DFT results

- distorted trirutile CrTa₂O₆: r2SCAN+U largest atomic moment 3.07 μB, magnetisation 0.00 T, lead of parallel spins over the best other order -3 meV per magnetic atom
- cubic perovskite RbGeI₃: HSEsol energy of formation -0.8 eV/atom
- orthorhombic SrSnO3 (space group Pnma): r2SCAN+rVV10 energy of formation -2.6 eV/atom
- K₃Au₃Sb₂ (space group R3̄m, #166): HSEsol calculated band gap 1.4 eV
- KAg2PO4 (space group I-42m): HSE calculated band gap 2.4 eV
- Cs₂Hf₂O₅ (space group Fddd, #70): GGA-PBE calculated band gap 3.7 eV
- Ba₂NiOsO₆ (space group P6₃mc, #186): r²SCAN largest atomic moment 1.63 μB, magnetisation 0.34 T, size of the spin polarisation at Fermi level 100 %, lead of parallel spins over the best other order 6.4 meV per magnetic atom; vs expt.: Ba2NiOsO6 (P-3m1): ordered moment = 1.47 μB (for Ni, 5 K, neutron powder diffraction), saturation moment per atom = 0.071 μB (powder, 5 K, SQUID isothermal magnetization)
- BaPbCu₄O₆ (space group C222₁, #20): r²SCAN calculated band gap 1.0 eV